DFT results

Formula & Space group & Case & Theory & Remark & Result & expt. \\
\hline
monoclinic V$_{2}$K$_{2}$Rb$_{2}$O$_{5}$ & P2$_{1}$/c, No. 14 & - & PBE+U & - & magnetic moment 0.00 μB/atom & - \\
hexagonal FeAg$_{6}$O$_{4}$ & P6$_{3}$mc, No. 186 & - & PBE+U & - & a-axis lattice constant 8.551 angstrom; unit-cell parameter c 5.299 angstrom & - \\
trigonal CuLi$_{2}$N & P3m1, No. 156 & uniaxial [11-20] strain of +1.5% & DFT-PBE & - & average volume per atom 11.4 Å³/atom & - \\
akimotoite (MgSiO$_{3}$) & R-3, No. 148 & uniaxial [0001] strain of -2% & rigid-ion Morse (force field) & - & average volume per atom 9.1 Å³/atom & unstrained MgSiO3 (R-3): volume = 8.75 Å³/atom (diffraction) \\
Mo2F5 & C2/c & - & DFT-PBE & not the ground state; doubtful: the run may have ended in a false, metastable or unconverged electronic or spin state & formation energy -1.86 eV per atom & - \\
SiGe & I-4m2 & +1% uniaxial strain along [110] & DFT-r2SCAN & without LO-TO splitting & maximum zone-center phonon frequency (no LO-TO splitting) 476 cm-1 & Si0.5Ge0.5 (diamond-type random alloy, Fd-3m): highest zone-centre phonon = 490 cm⁻¹ (film, 300 K, Raman scattering) \\
InGaAlN3 & P3m1 & -0.75% biaxial strain in the (0001) plane & DFT-PBE & - & theoretical minimum direct energy gap 0.666 eV & - \\
CuAlNBr & R3m & - & DFT-PBEsol & - & mass per unit volume 4.652 g/cm³; mean NN distance 2.050 angstrom; a-axis lattice constant 3.445 angstrom; unit-cell parameter c 19.21 angstrom; average distance from the Br site to its 3 nearest neighbors 2.614 angstrom & - \\